Calculated properties

Calculations on CsTlOF2 [P4/mmm] with r²SCAN yield a volume of 18.2 Å³ per atom.
With r²SCAN, we obtain for cubic Zr-Ir-Pb compound Zr6IrPb [Pm-3] a volume of 21.2 Å³ per atom.
With r²SCAN, we obtain for orthorhombic CsSiON [Pca21] a volume of 17.6 Å³ per atom.
Calculations on orthorhombic K4PtSe5 (potassium platinum selenide) [Pmm2] (non-spin-polarized) with r2SCAN+rVV10 yield a volume of 27.4 Å³ per atom.
With r2SCAN+rVV10, we obtain for KNbCl6 [P21] a volume of 27.9 Å³ per atom.
With r2SCAN+rVV10, we obtain for K2HgSe2 [C2/m] a volume of 35.2 Å³ per atom.
With r2SCAN+rVV10, we obtain for Na2PdCl6 [Fm-3m] a volume of 23.4 Å³ per atom.
With HSE06, we obtain for orthorhombic CuSi2N3 [Cmc21] a volume of 9.9 Å³ per atom.
Calculations on orthorhombic Na2GdCl5 (sodium gadolinium chloride) [Pnma] with r2SCAN+rVV10 yield a volume of 23.0 Å³ per atom.
Calculations on cubic Cu3NiS4 (copper nickel sulfide) [P-43m] with r²SCAN yield a volume of 18.8 Å³ per atom.
With r²SCAN, we obtain for monoclinic Li2SrMgP2 (lithium strontium magnesium phosphide) [P2/m] a volume of 19.4 Å³ per atom.
In experiments on NaBeAs (P63/mmc), the volume is 18.85 Å³/atom (diffraction). With HSEsol, we obtain for hexagonal NaBeAs (sodium beryllium arsenide) [P63/mmc] a volume of 18.4 Å³ per atom.